{"formula": "Zn3O4", "sg": "No. 227", "xc": "DFT (LDA)", "calculated bandgap energy [eV]": 0.00}
{"formula": "NiSi2", "sg": "Fm-3m", "case": "+1% biaxial strain in the (110) plane", "xc": "DFT-PBEsol", "volume per atom [Å³/atom]": 13.2, "experiment": "unstrained NiSi2 (Fm-3m): volume = 13.17 Å³/atom (diffraction)"}
{"formula": "Fe2CoPd", "sg": "No. 123", "xc": "DFT-PBE", "magnetic moment [μ_B/atom]": 1.90}
{"formula": "HfWO5", "sg": "No. 107", "xc": "PET-OMat-S (machine-learned potential)", "volume per atom [Å³/atom]": 19.8}